| formula | space group | system | functional | remark | result | observed |
|---|---|---|---|---|---|---|
| dhcp Pd | P63/mmc | (10-10) surface, 7.1 Å film | RPBE | - | electronic DOS in a window of about ±0.2 eV centered on the Fermi energy 2.338 states/eV per atom | - |
| monoclinic AuLi3H4O4 | Cm, No. 8 | isolated sheet, 1L | rSCAN | - | theoretical VBM–CBM gap 1.44 eV | - |
| Al2ZnO4 spinel | Fd-3m, No. 227 | - | PBE | - | lattice constant a 8.177 Å; calculated density 4.454 g/cc; average nearest-neighbor distance 1.939 Å; mean Zn–neighbor distance (4 nearest neighbors) 1.975 Å | a = 8.082 Å (powder X-ray diffraction), density 4.607 g/cm³ (spinel, X-ray density from cell) |
| ScInN2 | P3m1 | - | HSE06 | - | theoretical largest energy gap near the Fermi level 2.286 eV; theoretical highest occupied to lowest unoccupied eigenvalue gap 2.286 eV | - |
| trigonal AlInPSb | P3m1, No. 156 | (11-20) face, film 8.5 angstroms in thickness | PBEsol | - | theoretical VBM–CBM gap 0.86 eV | - |
| W2SSe3 | C2/m | sheet, 1 layer | optB88-vdW | doubtful | electron affinity χ 4.01 eV | - |
| rock salt TiN | Fm-3m, No. 225 | (110) face, film 8.9 angstroms in thickness | revPBE | - | electronic DOS in a window of about ±0.2 eV centered on the Fermi energy 0.386 states/eV per atom | - |
| SnSi5Ge6 | P-4m2 | - | MACE-MPA-0 (machine-learned potential) | - | Voigt–Reuss–Hill shear modulus 34.14 GPa; VRH Young's modulus 87.93 GPa; single-crystal elastic constant C11 122.1 GPa; single-crystal elastic constant C12 34.20 GPa; single-crystal elastic constant C13 52.45 GPa; single-crystal elastic constant C33 99.09 GPa | - |
| Ba2YNbO6 | Fm-3m | - | PBE | - | mean atomic volume 15.4 A^3/atom | volume 14.99 Å³/atom (diffraction) |
| Li3AgBe4P4 | I4mm | neutral P vacancy (site 2 of 3), 24-atom cell | PBEsol+D3 | doubtful | net spin magnetisation per cell 0.000 μ_B; highest spin moment of any atom 0.000 μ_B | - |
| hexagonal MoP | P-6m2, No. 187 | (11-20) face, film 8.0 angstroms in thickness | r²SCAN | - | average nearest-neighbor distance 2.410 Å; z_max − z_min of the slab's atomic positions 6.681 Å; minimum atomic pair distance r_min 2.377 Å | - |
| orthorhombic Sn3GeO8 | Cmmm, No. 65 | - | PBE | - | theoretical largest energy gap near the Fermi level 0.582 eV; theoretical highest occupied to lowest unoccupied eigenvalue gap 0.582 eV | - |
| MgZn5O6 | Cm | neutral H interstitial, 24-atom cell, from the pure elements | PBE | - | defect formation energy 1.41 eV | - |
| LiNbO3-type TiMnO3 | - | Ni-on-Mn substitution (NiMn), 1/8 substitution | r²SCAN | - | theoretical largest energy gap near the Fermi level 1.083 eV; theoretical highest occupied to lowest unoccupied eigenvalue gap 1.083 eV | - |
| monoclinic Ni3Pd2 | C2/m, No. 12 | (001) face, film 16.4 angstroms in thickness | PBEsol | - | total magnetic moment per atom 0.57 Bohr magnetons per atom | - |
| monoclinic Pb2HfSi3N8 | C2, No. 5 | - | PET-MAD-S 1.6 (machine-learned potential) | - | θD from the mean sound velocity 445.0 K | - |
| orthorhombic AlScCS | Pmm2, No. 25 | neutral Al antisite on the Sc site (AlSc), supercell size: 32 atoms | PBE | - | maximum displacement of a host atom from its unrelaxed position 0.129 Å | - |
| tetragonal In5P3Sb2 | I-4m2, No. 119 | (100) face, film 8.7 angstroms in thickness | PET-OMAD-S (machine-learned potential) | - | surface formation energy 0.52 J/m^2 | - |
| monoclinic MoWSi4 | C2/m, No. 12 | - | revPBE | doubtful: it includes the strain energy of another functional's geometry | formation energy from the elements -0.38 eV per atom | - |
| monoclinic NiPt3Si4 | P2_1/m, No. 11 | - | BLYP | doubtful: it includes the strain energy of another functional's geometry | formation energy from the elements -0.40 eV per atom | - |
| Hf4CN3 | Pm-3m | neutral Hf vacancy (next to 6 N), 32-atom cell | PBE | - | electronic DOS in a window of about ±0.4 eV centered on the Fermi energy 0.225 states/eV per atom | - |
| trigonal PtSeTe | P3m1, No. 156 | isolated sheet, 1L | MACE-MPA-0 (machine-learned potential) | doubtful: it includes the strain energy of another functional's geometry | formation energy from the elements -0.36 eV per atom | - |
| monoclinic ZnCd2MgS4 | Cm, No. 8 | (010) face, film 4.0 angstroms in thickness | PBEsol+D3 | - | IP 6.40 eV | - |
| MgO | Fm-3m | (110) surface, 6.0 Å film | PBE | doubtful: it includes the strain energy of another functional's geometry | surface formation energy 2.29 J/m^2 | MgO (Fm-3m): surface energy 1.2 J/m² (single crystal, solid-vapour) |